Simulation summary

Formula; Space group; Case; Theory; Remark; Result; experiment
calcium rhodium nickel boride (Ca2Rh3Ni2B4); Fmmm; -; r2SCAN+rVV10; -; N(E) within ~0.4 eV of E_F 0.285 states/eV per atom; -
inverse Heusler Mn2FeAl; -; -; DFT-HSE06; -; "N(E) within ~0.2 eV of E_F 0.382 states/eV per atom; degree of spin polarisation around E_F -40.21 %; maximum site-projected spin moment 4.302 Bohr magnetons"; -
C40 CrSi2; P6222; +1.5% uniaxial strain along [11-20]; MACE-MPA-0 (machine-learned potential); -; volume 12.0 Å3/atom; unstrained CrSi2 (P6422): volume 12.02 Å³/atom (diffraction)
lanthanum scandium tin nitride (La2Sc2Sn2N); I4/mmm; at the lattice parameters of La2Sc2Ge2N; DFT-PBEsol; -; N(E) within ~0.2 eV of E_F 0.759 states/eV per atom; -
HfNb2Si2C5; P3m1; -; SevenNet-0 (machine-learned potential); -; "elastic stiffness c44 30.73 GPa; Hill-averaged Poisson ratio 0.381"; -
sodium scandium lead oxide (NaScPb2O6); R3; -; HSE12s; -; computed electronic band gap 2.11 eV; -
Ti3AuRh2; P4/mmm; -; DFT-PBEsol; -; "elastic stiffness c13 165.1 GPa; elastic stiffness c33 250.4 GPa; elastic stiffness c44 59.09 GPa; maximum site-projected spin moment 0.100 Bohr magnetons; Hill-averaged Poisson ratio 0.374; longitudinal wave velocity of the polycrystalline aggregate 5.047 km s⁻¹"; -
cesium sodium antimonide (CsNa2Sb); R3m; -; DFT-r2SCAN; -; electron effective mass m* 0.16 mₑ; -
GaAsO3; R3m; -; DFT-r2SCAN; -; "lowest ω_opt(Γ) (< 0 if imaginary) 216.5 cm^-1; average high-frequency dielectric constant 3.830; directionally averaged long-wavelength refractive index 1.957; extraordinary minus ordinary refractive index -0.057"; -
CsVOBr3Cl; P1; -; rVV10; -; bulk modulus 13 GPa; -
Ca2Zn3Se4Te; Imm2; -; PET-MAD-S 1.6+D3(BJ) (machine-learned potential); without LO-TO splitting; highest phonon wavenumber at q = 0 (without LO–TO splitting) 291 cm^-1; -
intermetallic Pb4Bi; P-3m1; -; DFT-HSE06; -; heat of formation 0.05 eV atom⁻¹; -
Au2ZnIn2Se4S; Cm; -; PBEsol+D3(BJ); doubtful: it includes the strain energy of another functional's geometry; heat of formation -0.28 eV atom⁻¹; -
IrAsTe; Pca21; -; BEEF-vdW; -; hole eff. mass (directional harmonic avg.) 0.350 mₑ; -
Ca6SnSe2S6; Fm-3m; -; DFT-PBEsol; -; computed electronic band gap 1.05 eV; -
Ba2SrPbTe2S2; P2/m; -; MS2; doubtful; electron effective mass m* 0.47 mₑ; -